In experiments on ScPO4 (I41/amd), the volume is 10.50 Å³/atom (diffraction).
Task: estimate the r2SCAN result for zircon-type ScPO4 in I41/amd.
Answer: volume 10.5 Å³ per atom

Task: estimate the LDA result for MoO4Ta in P-42_1m.
Answer: volume 11.1 Å³ per atom

Task: estimate the PET-OMat-S (machine-learned potential) result for MoW2 in C2/m.
Answer: volume 16.0 Å³ per atom

Q: What does PBEsol give for CdO6TaV in Cm?
A: The volume is 12.5 Å³ per atom.

Measurements on GaMgY (P-62m) find a volume of 22.47 Å³/atom (293 K, diffraction).
Q: What does LDA give for GaMgY in P-62m?
A: The volume is 21.2 Å³ per atom.

Q: What does PBE give for ZnCd3Se4 in P-43m?
A: The volume is 28.1 Å³ per atom.

Q: What does PBEsol give for N6Ti5V in C2/m?
A: The volume is 9.2 Å³ per atom.

Q: What does PET-OMAD-S (machine-learned potential) give for Cs2PbGeBr6 in I4/m?
A: The volume is 36.0 Å³ per atom.

Task: estimate the SevenNet-0 (machine-learned potential) result for ordered InSb0.5P0.5 in P3m1.
Answer: volume 31.4 Å³ per atom

Q: What does PBE+D3(BJ) give for NbPdSe6Ta in Cm?
A: The volume is 21.2 Å³ per atom.

When P2W (Cmc21) is measured, the volume is 14.64 Å³/atom (diffraction).
Q: What does PBEsol give for P2W in Cmc2_1?
A: The volume is 14.5 Å³ per atom.

Task: estimate the PBE result for ordered In0.8Ga0.2Sb in R3m.
Answer: volume 35.2 Å³ per atom

Q: What does PBEsol give for W2MoGeSi5 in Cm?
A: The volume is 13.6 Å³ per atom.

Task: estimate the PBE result for InAlO3 in R3c.
Answer: volume 10.6 Å³ per atom

Task: estimate the PET-OMAD-S (machine-learned potential) result for MoNbSi6W in Fmm2.
Answer: volume 13.7 Å³ per atom

Q: What does SevenNet-0 (machine-learned potential) give for ordered Ta0.5Nb0.5 in Cmmm?
A: The volume is 18.3 Å³ per atom.

Task: estimate the SevenNet-0 (machine-learned potential) result for Hf3ZrAl12 in Amm2.
Answer: volume 17.3 Å³ per atom

Q: What does PET-OMat-S (machine-learned potential) give for Al2AsBi in R3m?
A: The volume is 28.3 Å³ per atom.

Task: estimate the PBEsol result for PdPtZn2 in Pmmm.
Answer: volume 13.8 Å³ per atom

Task: estimate the r2SCAN result for FeSO4F in C2/c (remark: not the ground state).
Answer: volume 11.9 Å³ per atom

Q: What does PET-MAD-S 1.6 (machine-learned potential) give for Cd3SSeTe in Imm2?
A: The volume is 29.6 Å³ per atom.

When OsS2 (Pa-3) is measured, the volume is 14.79 Å³/atom (diffraction).
Q: What does PET-OMat-S (machine-learned potential) give for pyrite-type OsS2 in Pa-3?
A: The volume is 15.1 Å³ per atom.

In experiments on Si (Fd-3m), the volume is 20.02 Å³/atom (diffraction).
Q: What does SevenNet-0 (machine-learned potential) give for hexagonal diamond Si?
A: The volume is 20.5 Å³ per atom.

Q: What does PBE+D3 give for As4CdMgSi2 in I-4?
A: The volume is 23.7 Å³ per atom.

Experimentally, Nb3Pb (Pm-3n) has a volume of 18.30 Å³/atom (diffraction).
Q: What does rev-vdW-DF2 give for A15 Nb3Pb?
A: The volume is 19.6 Å³ per atom.

Q: What does PBEsol give for AlGaO4Zn in Imma?
A: The volume is 9.9 Å³ per atom.

Task: estimate the r2SCAN result for Pb2ZrTiO6 in I4/m.
Answer: volume 13.1 Å³ per atom

Task: estimate the MACE-MPA-0 (machine-learned potential) result for HgMg5SSe2Te3 in Cm.
Answer: volume 30.5 Å³ per atom

Q: What does r2SCAN+D3(BJ)-ATM give for CaAl2Si2-type BaCd2As2 in P-3m1?
A: The volume is 27.3 Å³ per atom.

Experiment gives Cl2NbS2 (C2/m) a volume of 21.90 Å³/atom (diffraction).
Task: estimate the PBE+D3(BJ) result for Cl2NbS2 in C2/m.
Answer: volume 21.0 Å³ per atom

Q: What does r2SCAN give for Mg3SSe2 in P3m1?
A: The volume is 24.9 Å³ per atom.

Q: What does PBE+D3(BJ) give for Se4SnTa in C2/m?
A: The volume is 23.4 Å³ per atom.